{"formula": "2H-SiGe", "xc": "GGA-PBEsol", "remark": "doubtful: it includes the strain energy of another functional's geometry", "formation energy [eV per atom]": 0.03}
{"formula": "In2GaSb3", "sg": "Imm2", "case": "+2.4% uniaxial strain along [100]", "xc": "AM05", "remark": "doubtful: the gap is so narrow that the bands may be crossed or inverted", "computed smallest direct gap [eV]": 0.047}
{"formula": "Ga4P3As", "sg": "Amm2", "xc": "PET-OMat-S (machine-learned potential)", "remark": "without LO-TO splitting", "highest zone-center phonon [cm⁻¹]": 342}
{"formula": "Mo4STe7", "sg": "Cm", "case": "-1% biaxial strain in the (001) plane", "xc": "rev-vdW-DF2", "longest distance from Te to its first shell of neighbours [Å]": 2.753, "strain normal to the (001) plane [%]": 0.375}
{"formula": "GeSi3O8", "sg": "P321", "xc": "TPSS", "remark": "doubtful: it includes the strain energy of another functional's geometry", "formation energy [eV per atom]": -2.57}
{"formula": "WHfO5", "sg": "Cc", "case": "on the lattice of TiWO5", "xc": "GGA-PBE", "computed smallest direct gap [eV]": 2.040}
{"formula": "trimolybdenum phosphide (Mo3P)", "sg": "I-42m", "case": "-2.25% uniaxial strain along [001], other dimensions held", "xc": "PET-OMat-S (machine-learned potential)", "energy relative to the unstrained cell [meV/atom]": 9.032, "uniaxial stress, positive in tension [GPa]": -9.187}
{"formula": "Al2PAs", "sg": "R-3m", "case": "+2% biaxial strain in the (0001) plane, other dimensions held", "xc": "MACE-MPA-0 (machine-learned potential)", "energy relative to the unstrained cell [meV/atom]": 8.833, "mean in-plane stress, positive in tension [GPa]": 3.927}
{"formula": "Ruddlesden-Popper distrontium stannate", "sg": "I4/mmm", "case": "-0.75% biaxial strain in the (001) plane", "xc": "LDA (VWN)", "computed smallest direct gap [eV]": 2.881, "experiment": "unstrained Sr2SnO4 (Cmce): optical gap = 4.6 eV (roughly, at an unstated temperature, by optical absorption)"}
{"formula": "PdPt2TiSi4", "sg": "Pm", "case": "-4.5% biaxial strain in the (001) plane, other dimensions held", "xc": "r²SCAN", "computed band gap [eV]": 0.00}
{"formula": "HfSSe", "sg": "P2/m", "case": "+3% biaxial strain in the (100) plane", "xc": "PBE+D3(BJ)", "remark": "doubtful", "energy relative to the unstrained cell [meV/atom]": 18.38}
{"formula": "AgSn3", "sg": "P-6m2", "xc": "DFT-LDA", "density of states within about 0.2 eV of the Fermi level [states/eV per atom]": 0.442, "mean Fermi velocity [10⁵ m/s]": 10.10}
{"formula": "CuRuWTi", "sg": "P4mm", "xc": "RPBE", "volume [Å³ per atom]": 14.8}
{"formula": "Sn2Fe3Mn3", "sg": "P-6m2", "case": "-1.5% biaxial strain in the (0001) plane", "xc": "r²SCAN", "density of states within about 0.2 eV of the Fermi level [states/eV per atom]": 0.790, "spin polarisation near the Fermi level [%]": -35.17, "largest spin moment on one atom [μB]": 2.972}
{"formula": "InSc2N3", "sg": "Immm", "case": "+2.25% shear strain between [100] and [010]", "xc": "PET-OMAD-S (machine-learned potential)", "lowest optical phonon at the zone centre (negative if imaginary) [cm⁻¹]": 143.8}
{"formula": "BaSrPI", "sg": "R3m", "xc": "HSE06@PBE", "computed band gap [eV]": 2.14}
{"formula": "NbTiZr2C2Si2", "sg": "Pmm2", "case": "-0.8% biaxial strain in the (010) plane", "xc": "GGA-PBE", "density of states within about 0.2 eV of the Fermi level [states/eV per atom]": 0.487}
{"formula": "PdPt3Si4", "sg": "Pm", "xc": "GGA-PBE", "mean distance from the Pd site to its 10 nearest neighbours [Å]": 2.691}
{"formula": "Bi2Se2Te", "case": "2D sheet", "xc": "DFT-LDA", "ionization energy [eV]": 6.09}
{"formula": "Ga3In3As5Sb", "sg": "Pm", "case": "+0.75% shear strain between [001] and [010]", "xc": "SevenNet-0 (machine-learned potential)", "energy relative to the unstrained cell [meV/atom]": 0.083, "shear stress [GPa]": 0.127}
{"formula": "NdO2", "sg": "Fm-3m", "case": "at 4 GPa", "xc": "GGA-PBEsol", "lattice constant a [Å]": 5.303, "density [g/cm³]": 7.849, "mean distance to the nearest neighbour [Å]": 2.296, "mean distance from the Nd site to its 8 nearest neighbours [Å]": 2.296}
{"formula": "LiCO2", "sg": "P2_1/c", "xc": "LAK", "computed band gap [eV]": 3.84}
{"formula": "In6P3As2Sb", "sg": "P1", "xc": "DFT-LDA", "remark": "doubtful: it includes the strain energy of another functional's geometry", "formation energy [eV per atom]": -0.17}
{"formula": "AlIn2Sb3", "sg": "C222", "xc": "r²SCAN", "density [g/cm³]": 5.187, "mean distance to the nearest neighbour [Å]": 2.739, "lattice constant a [Å]": 6.427, "lattice constant b [Å]": 19.27, "lattice constant c [Å]": 6.431}
{"formula": "Pb2ZrSnO6", "sg": "P4/mmm", "xc": "GGA-PBE", "volume [Å³ per atom]": 14.3}
{"formula": "HfSnS2Se2", "sg": "P3m1", "case": "-2.4% biaxial strain in the (0001) plane", "xc": "LDA (VWN)", "remark": "doubtful: the gap is so narrow that the bands may be crossed or inverted", "computed smallest direct gap [eV]": 0.923}
{"formula": "NbBiLi2O6", "sg": "R3", "xc": "PET-MAD-S 1.6 (machine-learned potential)", "elastic constant C44 [GPa]": 93.39, "Poisson's ratio (Hill average)": 0.226, "longitudinal speed of sound in a polycrystal [km/s]": 6.113, "transverse speed of sound in a polycrystal [km/s]": 3.639, "elastic Debye temperature [K]": 539.6}
{"formula": "ScH2F", "sg": "P4/mmm", "xc": "GGA-PBEsol", "density [g/cm³]": 1.828, "mean distance to the nearest neighbour [Å]": 1.952, "lattice constant a [Å]": 3.872, "lattice constant c [Å]": 3.997, "mean distance from the Sc site to its 6 nearest neighbours [Å]": 1.957}
{"formula": "WMoSe6", "sg": "P4mm", "xc": "WC", "remark": "doubtful", "density of states within about 0.2 eV of the Fermi level [states/eV per atom]": 0.365}
{"formula": "BaCaYPO6", "sg": "F-43m", "xc": "GGA-PBE", "volume [Å³ per atom]": 12.6}
{"formula": "Ti3NbO8", "sg": "P6_3mc", "xc": "GFN1-xTB (tight binding)", "density of states within about 0.4 eV of the Fermi level [states/eV per atom]": 0.404, "energy relative to the C2/m structure [meV/atom]": 136.5}
{"formula": "Ti3LiO6", "sg": "P-3m1", "xc": "PBE+D3(BJ)", "magnetic moment [μB per atom]": 0.10}